DFT results

We ran DFT-PBE on NaCu2Ge [R-3m] and found that its formation energy from the elements is -0.03 eV per atom.
We ran DFT-r2SCAN on LiUSiO5 [#9] and found that its largest atomic magnetic moment is 0.89 μB, its saturation magnetization is 0.00 T and its energy by which FM order is favored over the best competing order is -4 meV per magnetic atom.
When NaBa2LuF8 [#8] is calculated with DFT-r2SCAN, the formation energy from the elements is -3.97 eV per atom.
We ran DFT-PBEsol on KRh2P2 [I4/mmm] and found that its logarithmic average phonon frequency ω_log is 20.4 meV and its product λ⟨ω²⟩ of EPC constant and mean square phonon frequency is 165 meV².
When Mg2TiGeO6 [R3] is calculated with DFT-r2SCAN, the formation energy from the elements is -2.77 eV per atom.
When Mg9Se8Br2 [#166] is calculated with r2SCAN, of the electrons alone, at long wavelengths, the optical birefringence is 0.086 and the optical index n is 2.267.
When LaY3I2O12Cl2 [P21212] is calculated with DFT-r2SCAN, the atomic volume is 14.8 A^3/atom.
Experimentally, SnSe2 (trigonal, P-3m1) has an electron mass of 0.4 m_e. We ran r2SCAN+rVV10 on 4H-tin(IV) selenide and found that its electron effective mass for density of states calculations is 0.70 m_e, its minimum directional electron effective mass is 0.29 m_e, its maximum directional electron effective mass is 0.37 m_e, its energy of the next band above the CBM at the same k-point, relative to the CBM is 0.48 eV, its hole DOS mass is 6.15 m_e and its hole effective mass in the lightest direction is 1.08 m_e.
We ran r2SCAN+rVV10 on lithium metaphosphate (LiPO3) [#9] and found that its static dielectric constant κ is 3.9.
Experiment gives NaTaO3 (Pnma) a static permittivity of 113.8 (polycrystal, microwave measurement at 3.52 GHz). We ran DFT-r2SCAN on NaTaO3 [R3c] and found that its static dielectric constant κ is 87.2.
We ran r2SCAN+rVV10 on Ti4Ag7Ga5 [#123] and found that its ΔE vs. competing phases is 30 meV/atom and its DOS(EF) is 0.44 per eV per atom.
When RbSb2 [#12] is calculated with r2SCAN+rVV10, the formation energy from the elements is -0.40 eV per atom.